DFT results

r²SCAN+rVV10 gives Mg5BeNiO8 (Immm) a mean atomic volume of 9 Å^3/atom.
LDA predicts that the hafnium vanadium sulfide HfVS4 (P-3m1, trigonal) has a mean atomic volume of 18 Å^3/atom.
r²SCAN predicts that Ti2IrCo intermetallic (R-3m, rhombohedral) has a mean atomic volume of 14 Å^3/atom.
HSE06 predicts that GaBN2 (P-4m2, tetragonal) (+1% uniaxial deformation along [110]) has a mean atomic volume of 8 Å^3/atom.
PET-OMat-S (machine-learned potential) gives the cerium silver gold silicide Ce2AgAuSi2 (P3m1, trigonal) (-4.5% uniaxial deformation along [1-100]) (remark: doubtful) a mean atomic volume of 22 Å^3/atom.
Measurements on unstrained TeVO4 (P21/c) find a volume of 12.78 Å³/atom (diffraction). r²SCAN gives α-TeVO4 (+1% biaxial strain parallel to (100)) a mean atomic volume of 13 Å^3/atom.
PBEsol predicts that In2Ga2SeTe3 (R3m, rhombohedral) (-3.6% biaxial strain parallel to (0001)) has a mean atomic volume of 25 Å^3/atom.
PET-OMat-S (machine-learned potential) gives La2RhPdB2N2 (C222, orthorhombic) a mean atomic volume of 14 Å^3/atom.